Calculated properties

M-type gadolinium orthotantalate (C2/c), Li incorporated on the Ta sublattice, site fraction 1/4
functional: PBEsol
substitution energy: 12.18 eV

tin sesquiselenide (R-3c), (0001) facet, slab thickness = 9.7 Å
functional: r²SCAN
E_surf: 0.11 J m⁻²

IrSi3U (I4mm), (100) facet, slab thickness = 8.2 Å
functional: r²SCAN
net magnetic moment μ: 0.52 μB/atom

GaLa2Pd2Pt4 (C2)
functional: r²SCAN
theoretical density: 12.94 g/cm³
average nearest-neighbor distance: 2.639 Å
cell length a: 9.845 Å
cell length b: 5.737 Å
lattice parameter c: 6.277 Å
β angle of the conventional unit cell: 103.9 °

TiTaMoAl (P4mm)
functional: PBEsol
volume per atom: 16.1 A^3/atom

2H-CuAlO2 (P63/mmc)
functional: rigid-ion Morse (force field)
volume per atom: 9.8 A^3/atom
experiment: volume 9.99 Å³/atom (diffraction)

HfS2SeSn2Te3 (Cm)
functional: LDA
D(E) averaged from about 0.4 eV below to about 0.4 eV above E_F: 0.366 states/eV per atom

Fe2Ga3PtU3 (P3)
functional: LDA
D(E) averaged from about 0.4 eV below to about 0.4 eV above E_F: 1.679 states/eV per atom
spin polarization near the Fermi level: 20.77 %
highest spin magnetic moment among all atomic sites: 0.646 μ_B

Co2Cu3Ti3 (P-62m), (10-10) facet, slab thickness = 5.6 Å
functional: HSE06
WF: 4.03 eV

ilmenite-type magnesium titanium trioxide
functional: r²SCAN
enthalpy of formation: -3.24 eV per atom
experiment: formation enthalpy -1572.6 kJ/mol (trigonal, 298 K)

tricopper silicide (Pm-3m), (111) facet, slab thickness = 10.4 Å
functional: OFR2
remark: doubtful: it includes the strain energy of another functional's geometry
E_surf: 1.23 J m⁻²

Mo2S6Ta (Cm), sheet, 2 monolayers
functional: HISS
D(E) averaged from about 0.2 eV below to about 0.2 eV above E_F: 0.194 states/eV per atom

Ba4Br5Sb (C2/m), (110) facet, slab thickness = 4.7 Å
functional: HSE06
computed band gap: 1.54 eV

ordered HfS0.5Te1.5 (C2/m), neutral vacancy on the Hf sublattice (8-fold site), supercell size: 36 atoms
functional: HSE06+D3(BJ)
D(E) averaged from about 0.4 eV below to about 0.4 eV above E_F: 0.212 states/eV per atom

Pt2Cu (R-3m), (10-11) surface, 11.6 Å film
functional: BEEF-vdW
remark: doubtful: it includes the strain energy of another functional's geometry
E_surf: 1.57 J m⁻²

Sr2Zn5Sn3 (Cmm2), Ca substituting for Sr (next to 4 Sn and 12 Zn), 1 in 6
functional: r²SCAN
D(E) averaged from about 0.4 eV below to about 0.4 eV above E_F: 0.250 states/eV per atom

Cd3HgZn2Te6 (P3m1)
functional: HSE06
computed widest gap in the density of states around E_F: 1.096 eV
computed electronic gap between occupied and empty levels: 1.096 eV

ZrPd2Si2 (I4/mmm)
functional: LDA
D(E) averaged from about 0.4 eV below to about 0.4 eV above E_F: 0.513 states/eV per atom

AuRh3Y4 (P4/mmm)
functional: PBEsol
D(E) averaged from about 0.4 eV below to about 0.4 eV above E_F: 0.554 states/eV per atom

LiIO3 (P3), Cd substituting for Li, 1 in 6
functional: r2SCAN+rVV10
remark: doubtful: it includes the strain energy of another functional's geometry
substitution energy: 4.09 eV

Co6FeP4 (P-6m2)
functional: PBEsol+DMFT
remark: not the ground state
largest long-lived d-shell local moment in the paramagnetic state: 2.352 μ_B
highest instantaneous on-site magnetic moment of the d electrons: 2.589 μ_B

CdSSe2Zn2 (I-4m2), neutral vacancy on the Se sublattice, pure-element reservoirs, 30-atom supercell
functional: MACE-MPA-0+D3(BJ) (machine-learned potential)
energy of formation: 2.73 eV

rutile germanium oxide (P42/mnm), Se incorporated on the O sublattice, site fraction 1/32
functional: PBEsol
substitution energy: 6.47 eV

GaMn3Se8V (R3m)
functional: HSE06
highest spin magnetic moment among all atomic sites: 4.096 μ_B